First-principles data

- tetragonal Mo8V [I4/mmm, #139]: r²SCAN lattice constant a 9.393 Å, lattice constant c 3.134 Å
- rhombohedral GdKTe2 [R-3m, #166]: GGA-PBEsol lattice constant a 4.462 Å, lattice constant c 24.27 Å, density 5.376 g/cm³, mean distance to the nearest neighbour 3.188 Å, shortest distance between two atoms 3.092 Å [measured: a = 4.497, c = 24.433 Å (diffraction)]
- Hf2TiV2S10 [P-3m1], Bi substituting for V, 1 in 6: r2SCAN+rVV10 lattice constant a 3.524 Å, lattice constant c 28.64 Å, mean distance from the doped site to its 6 nearest neighbours 2.741 Å, change in volume per atom 3.591 %
- orthorhombic GaZn3Au4Sr2 [C222, #21], cobalt-on-zinc substitution (CoZn) (4-fold site), 1 out of 9: GGA-PBEsol lattice constant a 6.361 Å, lattice constant b 6.395 Å, lattice constant c 10.13 Å, mean distance from the doped site to its 4 nearest neighbours 2.567 Å, change in volume per atom -1.015 %
- monoclinic AlGa5N3P3 [Cm, #8]: r²SCAN lattice constant a 11.53 Å, lattice constant b 3.537 Å, lattice constant c 9.857 Å
- trigonal AlAg [P3m1, #156], zinc-on-aluminum substitution (ZnAl) (site 1 of 3), 16.7% Zn-doped: r²SCAN lattice constant a 2.915 Å, lattice constant c 13.34 Å, mean distance from the doped site to its 12 nearest neighbours 2.827 Å, change in volume per atom -0.927 %
- Cs2NiCl5 [I4mm]: r²SCAN lattice constant a 7.283 Å, lattice constant c 9.946 Å, density 3.159 g/cm³, mean distance to the nearest neighbour 2.570 Å, mean distance from Cs to its 10 nearest neighbours 3.608 Å
- tetragonal Pt2HfSi2 [I4/mmm, #139]: r²SCAN lattice constant a 4.002 Å, lattice constant c 9.943 Å, density 13.03 g/cm³, mean distance to the nearest neighbour 2.471 Å, shortest distance between two atoms 2.231 Å
- monoclinic Li2CsH3O3 [P2_1/m, #11], sulfur-on-oxygen substitution (SO) (site 2 of 3), 1 out of 12: r²SCAN lattice constant a 6.329 Å, lattice constant b 5.443 Å, lattice constant c 6.559 Å, mean distance from the doped site to its nearest neighbour 2.070 Å, change in volume per atom 5.471 %
- stannite-type copper cobalt tin selenide, bismuth-on-tin substitution (BiSn), 1 out of 4: r²SCAN lattice constant a 5.689 Å, lattice constant c 11.30 Å, mean distance from the doped site to its 4 nearest neighbours 2.758 Å, change in volume per atom 1.125 %
- Cd3SSe2 [P63mc]: HSE lattice constant a 4.287 Å, lattice constant c 20.97 Å, density 5.248 g/cm³, mean distance to the nearest neighbour 2.603 Å, shortest distance between two atoms 2.552 Å
- tetragonal Al3Fe4Ta [P4/mmm, #123]: r²SCAN lattice constant a 3.018 Å, lattice constant c 11.16 Å
- orthorhombic Al3Sc5N8 [Pmmm, #47], carbon-on-nitrogen substitution (CN) (site 5 of 5), 6.25% C-doped: r²SCAN lattice constant a 3.038 Å, lattice constant b 4.424 Å, lattice constant c 12.30 Å, mean distance from the doped site to its 6 nearest neighbours 2.246 Å, change in volume per atom 0.812 %
- rhombohedral OsLi4H6 [R-3c, #167], rhodium-on-osmium substitution (RhOs), 1 out of 4: r²SCAN (remark: doubtful) lattice constant a 8.169 Å, lattice constant c 10.03 Å, change in volume per atom -1.263 %
- double perovskite PtNiLa2O6: r²SCAN lattice constant a 5.563 Å, lattice constant b 5.662 Å, lattice constant c 9.646 Å, density 8.381 g/cm³, mean distance to the nearest neighbour 2.106 Å, β of the conventional cell 125.1 ° [measured: a = 5.574, b = 5.63 Å (X-ray powder Rietveld, on the paper's own axes)]
- orthorhombic ZnHgCd2S4 [Pmm2, #25]: r²SCAN lattice constant a 4.053 Å, lattice constant b 8.165 Å, lattice constant c 5.783 Å
- Ag2CdGeSe2Te2 [C2], Zn substituting for Ag, 1 in 8: r²SCAN lattice constant a 13.66 Å, lattice constant b 6.176 Å, lattice constant c 6.147 Å, mean distance from the doped site to its 4 nearest neighbours 2.579 Å, change in volume per atom 0.047 %
- triclinic Al3In4P2As5 [P1, #1], tin-on-arsenic substitution (SnAs) (site 2 of 5), 1 out of 10: r²SCAN lattice constant a 4.108 Å, lattice constant b 7.206 Å, lattice constant c 12.66 Å, mean distance from the doped site to its 4 nearest neighbours 2.717 Å, change in volume per atom 1.677 %
- Ni8Pt2Fe, slab cut parallel to the (100) plane, slab thickness of about 12 Å, surface indexed in the ordered cell: GGA-PBEsol lattice constant a 3.585 Å, lattice constant b 5.672 Å, mean distance to the nearest neighbour 2.426 Å, height between the outermost atoms 11.52 Å
- orthorhombic ScSbO4 [Cmmm, #65]: HSE lattice constant a 6.581 Å, lattice constant b 6.879 Å, lattice constant c 3.127 Å, density 5.412 g/cm³, mean distance to the nearest neighbour 1.988 Å, mean distance from Sb to its 6 nearest neighbours 1.994 Å
- rhombohedral PbIn15O24 [R-3, #148]: r²SCAN lattice constant a 14.45 Å, lattice constant c 8.829 Å
- orthorhombic WHfSi [Pnma, #62], zirconium-on-hafnium substitution (ZrHf), 1 out of 8: r²SCAN lattice constant a 6.908 Å, lattice constant b 3.510 Å, lattice constant c 8.161 Å, mean distance from the doped site to its 15 nearest neighbours 3.084 Å, change in volume per atom 0.296 %
- Al6P2As3Sb [P3m1]: r²SCAN lattice constant a 4.014 Å, lattice constant c 19.85 Å
- Nb3In [Pm-3n], Ni substituting for In, 1 in 8: r²SCAN lattice constant a 5.279 Å, mean distance from the doped site to its 12 nearest neighbours 2.866 Å, change in volume per atom -1.567 %